First-principles data

Crystal, Space group, Case, measured, Method, Volume [Å³/atom]
RuSn, Pm-3m, -, -, PET-OMAD-S (machine-learned potential), 16
intermetallic Au3Zn2Al, No. 65, -, -, hybrid DFT (HSE06), 16
ZrPt2S2Te4, No. 156, -, -, optB88-vdW, 26
CdSiF6, No. 148, -, -, AM05, 12
PbZn4Se3Te2, R3m, -, -, HISS, 27
InGa2AlP2N2, No. 25, -, -, PET-OMAD-S (machine-learned potential), 16
Sn3S2Se4, P3m1, +1% uniaxial strain along [0001], -, r²SCAN+D3(BJ), 25
TiGeO4, No. 119, -3.6% biaxial strain in the (110) plane, -, rigid-ion Morse (force field), 10
AlB2As3, No. 119, at 7.5 GPa, -, DFT (PBEsol), 15
Rh, R-3m, -, Rh (Fm-3m): volume = 13.75 Å³/atom (diffraction), PET-OMAD-S (machine-learned potential), 13
Ti2GaN, R3m, -, -, MACE-MPA-0 (machine-learned potential), 13
KLi2Ag2NBr2, R-3m, -, -, PET-OMat-S (machine-learned potential), 21
ScY2N3 (scandium yttrium nitride), No. 71, -, -, PET-OMat-S (machine-learned potential), 14
Zr2InN, P63/mmc, +1.5% biaxial strain in the (0001) plane, -, DFT (PBEsol), 17
cubic Tl2SiF6, Fm-3m, -, -, DFT (PBEsol), 16
LaGaSi, I41md, -, -, DFT (r2SCAN), 22
HfZr2TiN2 (hafnium zirconium titanium nitride), No. 6, -, -, DFT (PBEsol), 15
In2GaAlSb3As, No. 1, -, -, PET-MAD-S 1.6 (machine-learned potential), 30
SiGe, No. 166, +1.5% biaxial strain in the (0001) plane, -, DFT (r2SCAN), 22
Ga3AsN2, No. 119, -, -, PET-OMat-S (machine-learned potential), 15
Al4BAs3Sb2, No. 160, at 1 GPa, -, PET-OMat-S (machine-learned potential), 24
intermetallic TaGa2Al, No. 119, -, -, HSE03+SOC, 16
MgAg2SnS4 (magnesium silver tin sulfide), No. 82, -, -, DFT (r2SCAN), 24
CdSiN2, No. 122, at 15 GPa, -, DFT (PBEsol), 11